{"compound": "GeNi₃S₅", "space_group": "No. 11", "method": "r²SCAN+rVV10", "D_calc [g/cm3]": 4.66, "decomposition energy (negative if stable) [meV/atom]": 7, "E_coh [eV per atom]": 4.27}
{"compound": "CdFr₄SrTe₄", "space_group": "No. 23", "method": "r²SCAN+rVV10", "formation energy [eV per atom]": -1.23}
{"compound": "LaP₂V", "space_group": "No. 129", "method": "r²SCAN+rVV10", "atomic volume [A^3/atom]": 19.3}
{"compound": "AlO₄Ta", "space_group": "No. 109", "method": "HSE06", "atomic volume [A^3/atom]": 10.3, "experiment": "AlO4Ta (C2/m): volume = 11.73 Å³/atom (diffraction)"}